Calculated properties

1. Hf1 O8 Si2 Sn1 [I-4m2], -1.5% biaxial strain in the (001) plane, other dimensions held: MACE-MPA-0 (machine-learned potential) energy relative to the unstrained cell 7.059 meV/atom, mean in-plane stress, positive in tension -7.184 GPa
2. ordered Hg0.4Mg0.6S0.8Se0.2 [R3m], +1% biaxial strain in the (0001) plane: PW91 volume 25.6 Å³ per atom
3. Bi2 Fe1 La1 O6 [R3], at 20 GPa: BLYP net magnetic moment 0.50 μB per atom
4. Mo1 Ru11 [R32], -1% uniaxial strain along [1-100]: vdW-DF density of states within about 0.4 eV of the Fermi level 0.919 states/eV per atom
5. Cd1 N2 Rb1 Y1 [P222], +2.4% biaxial strain in the (100) plane, other dimensions held: PBEsol mean distance to the nearest neighbour 2.503 Å, shortest distance from Cd to its first shell of neighbours 2.384 Å, longest distance from Cd to its first shell of neighbours 2.385 Å
6. Cd1 O3 Sn1 [R32], on the lattice of ZnSnO3: r²SCAN+rVV10 hole mass (harmonic mean over directions) 1.296 m_e
7. cubic SrTiO3 [Pm-3m], -2.4% biaxial strain in the (110) plane: MACE-MPA-0+D3(BJ) (machine-learned potential) volume 11.6 Å³ per atom [experiment: unstrained SrTiO3 (Pm-3m): volume = 11.85 Å³/atom (diffraction)]
8. CdZn2Te3 [Cm], Cm order with 50% unlike pairs: Stillinger-Weber (force field) volume 30.1 Å³ per atom
9. La1 O6 Ru1 Sr2 [R-3]: PBE net magnetic moment 0.30 μB per atom
10. Ir1 O4 W1 [Pmmm], +1% uniaxial strain along [100]: MACE-MPA-0 (machine-learned potential) (remark: doubtful: it relaxed to a cell whose proportions differ from the given one's by over 8%) volume 11.7 Å³ per atom
11. alpha-quartz SiO2: PET-OMat-S (machine-learned potential) volume 13.3 Å³ per atom [experiment: volume = 12.55 Å³/atom (diffraction)]
12. ordered AlP0.25As0.75 [P-43m]: PBEsol lowest optical phonon at the zone centre (negative if imaginary) 94.30 cm⁻¹, birefringence (extraordinary less ordinary index) 0.000
13. In1 N1 [P63/mmc]: PBEsol density 8.245 g/cm³, mean distance to the nearest neighbour 2.344 Å, lattice constant a 3.235 Å, lattice constant c 11.45 Å, mean distance from the In site to its 6 nearest neighbours 2.353 Å [experiment: In1 N1 (wurtzite, P63mc): density = 6810 kg/m³ (300 K)]
14. VCrCl6, sheet, +1% uniaxial strain in its plane, at right angles to a shortest lattice vector: PET-OMat-S (machine-learned potential) energy relative to the unstrained cell 0.379 meV/atom, uniaxial stress, positive in tension 0.288 N/m
15. Fe3Ni3O8 [Imm2], -0.8% uniaxial strain along [001]: LDA (remark: doubtful) density of states within about 0.4 eV of the Fermi level 0.675 states/eV per atom, spin polarisation near the Fermi level -67.59 %, largest spin moment on one atom 3.254 μB
16. Co4 Ru1 Si10 [Immm]: PBE (remark: without LO-TO splitting) highest zone-center phonon frequency 411 cm⁻¹
17. Au1 Pt1 [P4/mmm]: PET-OMAD-S (machine-learned potential) volume 15.9 Å³ per atom
18. Cd5 Mg1 Se5 Te1 [Cm]: PET-MAD-S 1.6 (machine-learned potential) lowest optical phonon at the zone centre (negative if imaginary) 33.00 cm⁻¹
19. Al3 As2 Sb1 [C2221]: PBEsol (remark: doubtful) mean electron effective mass 0.31 electron masses
20. CrVBi2 [P-3m1]: PBE net magnetic moment 1.20 μB per atom
21. ordered Hf0.5Zr0.5NbO4 [Pm]: r2SCAN density of states within about 0.4 eV of the Fermi level 0.380 states/eV per atom
22. ordered Mg0.5Zn0.5S0.5Se0.5 [P3m1]: PBEsol mean electron effective mass 0.17 electron masses
23. ordered Ge0.5Sn0.5N [R-3m]: r²SCAN+rVV10 bulk modulus 165 GPa
24. Hf1 Mg1 Zn4 [Pmma], +0.75% biaxial strain in the (001) plane: PBE lattice constant a 5.298 Å, lattice constant b 5.224 Å, lattice constant c 7.258 Å, density 7.676 g/cm³, mean distance to the nearest neighbour 2.716 Å, shortest distance from Hf to its first shell of neighbours 2.949 Å
25. Mo1 Re1 Se4, 2D slab: PBE work function 4.30 eV
26. CsCl-type NaF: PET-MAD-S 1.6 (machine-learned potential) volume 10.9 Å³ per atom [experiment: NaF (Fm-3m): volume = 12.44 Å³/atom (303 K, diffraction)]
27. Al1 O4 Ta1 [P2/c]: PBEsol volume 10.1 Å³ per atom [experiment: Al1 O4 Ta1 (C2/m): volume = 11.73 Å³/atom (diffraction)]
28. Ni3 Pd1 [P-3m1]: PBEsol volume 11.6 Å³ per atom
29. O9 Pb2 Sn1 Zr3 [P4/mmm]: PBE density 7.192 g/cm³, mean distance to the nearest neighbour 2.263 Å, lattice constant a 4.183 Å, lattice constant c 12.55 Å, mean distance from the Zr site to its 6 nearest neighbours 2.091 Å
30. B1 Bi2 In1 [R3m]: LDA volume 26.3 Å³ per atom
31. ordered Na0.5Li0.5BiO3 [R3]: PBE formation energy -1.16 eV per atom
32. Al1 As1 Cl1 Cu1 [R3m]: PET-OMat-S (machine-learned potential) volume 22.4 Å³ per atom